{"formula": "GaIn3Cd2O8", "sg": "R-3m, No. 166", "xc": "r2SCAN meta-GGA", "average volume per atom [A^3/atom]": 13.2}
{"formula": "Zr2HfSiC4", "sg": "P3m1, No. 156", "case": "(11-20) plane strained biaxially by -1.5%", "xc": "DFT-LDA", "average volume per atom [A^3/atom]": 14.1}
{"formula": "CaThI2Br4", "sg": "C2", "xc": "DFT-LDA", "computed band gap [eV]": 3.06}
{"formula": "Hf2InN", "sg": "R3m", "xc": "DFT (PBEsol)", "average volume per atom [A^3/atom]": 16.4}
{"formula": "orthorhombic LaYO3", "sg": "Pnma", "case": "at 6 GPa", "xc": "r2SCAN meta-GGA", "lowest zone-center optical phonon frequency (negative if imaginary) [cm-1]": 74.83, "ε_∞ (isotropic average)": 4.279, "zero-frequency electronic refractive index (directional average)": 2.068}
{"formula": "AlGa2ZnBa", "sg": "I-4m2, No. 119", "case": "uniaxial strain ε = +1% along [001]", "xc": "r2SCAN meta-GGA", "average volume per atom [A^3/atom]": 22.2}
{"formula": "KSbS2", "sg": "C2/c, No. 15", "case": "uniaxial strain ε = -0.75% along [010]", "expt.": "unstrained KSbS2 (C2/c): band gap = 1.67 eV (polycrystal, 300 K, database entry flagged as not calculated)", "xc": "B1WC", "computed band gap [eV]": 2.40}
{"formula": "LaAu4In", "sg": "F-43m", "xc": "MACE-MPA-0 (machine-learned potential)", "average volume per atom [A^3/atom]": 21.7}
{"formula": "K3BiTe4", "sg": "I-43m", "xc": "SCAN+rVV10", "average volume per atom [A^3/atom]": 37.5}
{"formula": "P2Se3", "sg": "P2_1/m, No. 11", "xc": "vdW-DF3-opt1", "remark": "doubtful: it includes the strain energy of another functional's geometry", "ΔH_f [eV atom⁻¹]": 0.00}
{"formula": "InTe", "sg": "R3m", "expt.": "InTe (Fm-3m): volume = 29.22 Å³/atom (diffraction)", "xc": "PET-MAD-S 1.6+D3(BJ) (machine-learned potential)", "average volume per atom [A^3/atom]": 35.2}
{"formula": "alpha-MoTe2", "case": "(0001) plane strained biaxially by -2%", "expt.": "unstrained MoTe2 (P63/mmc): thermal conductivity = 2.5 W/(m K) (single crystal, along c, 300 K, TDTR), thermal conductivity = 19 W/(m K) (single crystal, in the basal plane, 300 K, beam-offset TDTR)", "xc": "rev-vdW-DF2", "lowest zone-center optical phonon frequency (negative if imaginary) [cm-1]": 25.20, "mean phonon thermal conductivity κ_ph at a temperature of 300 K [W/mK]": 16.45, "in-plane (⊥ c) lattice thermal conductivity at 300 K [W/mK]": 23.34, "c-axis κ_lat at 300 K [W/mK]": 2.668, "mean κ_lat of the monoisotopic crystal at T = 300 K [W/mK]": 17.48}
{"formula": "Pt3TeS2Se3", "sg": "Cm, No. 8", "xc": "HSE06+D3(BJ)", "mean density of states in a window of roughly ±0.2 eV centred on E_F [states/eV per atom]": 0.127}
{"formula": "ordered Zr0.25Ti0.75Si", "sg": "Cm, No. 8", "xc": "DFT (PBEsol)", "remark": "doubtful: it relaxed to a cell whose proportions differ from the given one's by over 8%", "mean density of states in a window of roughly ±0.4 eV centred on E_F [states/eV per atom]": 0.442, "arithmetic mean of the Voigt and Reuss shear moduli [GPa]": 95.54, "Hill-averaged Young's modulus [GPa]": 237.1, "highest Γ-point phonon frequency of the simulation cell [cm-1]": 469.8, "E_mix (ref. ZrSi and TiSi, both Cmcm) [meV per atom]": 33.52, "polycrystalline Poisson's ratio ν (Hill average)": 0.241}
{"formula": "GaBaH5", "sg": "P2_1, No. 4", "xc": "DFT (PBEsol)", "remark": "without LO-TO splitting", "highest phonon wavenumber at q = 0 (without LO–TO splitting) [cm-1]": 1914}
{"formula": "RhIrScMg", "sg": "F-43m, No. 216", "xc": "PET-OMAD-S (machine-learned potential)", "remark": "without LO-TO splitting", "highest phonon wavenumber at q = 0 (without LO–TO splitting) [cm-1]": 311}
{"formula": "ZnCd5S6", "sg": "P3m1, No. 156", "xc": "B3LYP+SOC", "computed band gap [eV]": 2.42}
{"formula": "SnFe9Si2", "sg": "Immm, No. 71", "xc": "MACE-MPA-0 (machine-learned potential)", "isotropic aggregate V_S [km/s]": 3.027, "Debye temperature derived from elastic moduli [K]": 441.1}
{"formula": "In3CuY", "sg": "Fmm2, No. 42", "xc": "PET-MAD-S 1.6 (machine-learned potential)", "average volume per atom [A^3/atom]": 22.6}
{"formula": "ZnMg3S3Te", "sg": "R3m, No. 160", "xc": "DFT (PBEsol)", "average electron effective mass [m_0]": 0.25}
{"formula": "ScGaAl2N4", "sg": "P-42m", "case": "+0.5% biaxial strain in the (001) plane", "xc": "r2SCAN meta-GGA", "lowest zone-center optical phonon frequency (negative if imaginary) [cm-1]": 223.2, "mean phonon thermal conductivity κ_ph at a temperature of 300 K [W/mK]": 70.24, "in-plane (⊥ c) lattice thermal conductivity at 300 K [W/mK]": 71.61, "c-axis κ_lat at 300 K [W/mK]": 67.51, "mean κ_lat of the monoisotopic crystal at T = 300 K [W/mK]": 71.94}
{"formula": "Cd2HgZn3Te6", "sg": "P3m1", "xc": "PBEsol0", "computed band gap [eV]": 1.79}
{"formula": "ordered Sn0.2Ge0.8", "sg": "C2/m, No. 12", "xc": "HSEsol", "average volume per atom [A^3/atom]": 24.5}
{"formula": "HfZr2N", "sg": "P6_3/mmc, No. 194", "xc": "HSEsol", "average volume per atom [A^3/atom]": 17.4}
{"formula": "GaAlMn6N2", "sg": "Fm-3m, No. 225", "xc": "rMS-RPBEl", "average volume per atom [A^3/atom]": 12.1}
{"formula": "TaRe3", "sg": "P2/m", "xc": "DFT-LDA", "mean density of states in a window of roughly ±0.2 eV centred on E_F [states/eV per atom]": 0.861, "average electron speed at the Fermi level [10⁵ m/s]": 5.196}
{"formula": "ordered AgSe0.25S0.75", "sg": "Pm, No. 6", "xc": "r2SCAN meta-GGA", "average volume per atom [A^3/atom]": 20.1}
{"formula": "HfZrInN", "sg": "P-3m1", "xc": "DFT (PBEsol)", "remark": "without LO-TO splitting", "highest phonon wavenumber at q = 0 (without LO–TO splitting) [cm-1]": 535}
{"formula": "ordered Ga0.2Al0.8N", "sg": "I4/m, No. 87", "xc": "WC", "m_h* (harmonic average over directions) [m_0]": 0.655}
{"formula": "ordered SnS0.5Se1.5", "sg": "P-1, No. 2", "xc": "rVV10", "remark": "without LO-TO splitting", "highest phonon wavenumber at q = 0 (without LO–TO splitting) [cm-1]": 267}
{"formula": "Ru2Nb2CN", "sg": "Imm2, No. 44", "xc": "PET-OMAD-S (machine-learned potential)", "arithmetic mean of the Voigt and Reuss shear moduli [GPa]": 80.64, "Hill-averaged Young's modulus [GPa]": 216.4, "polycrystalline Poisson's ratio ν (Hill average)": 0.342, "polycrystalline longitudinal sound velocity [km/s]": 5.998, "isotropic aggregate V_S [km/s]": 2.940, "Debye temperature derived from elastic moduli [K]": 426.1}
{"formula": "Cu3Ca2Si", "sg": "R-3m, No. 166", "xc": "DFT-LDA", "average volume per atom [A^3/atom]": 16.0}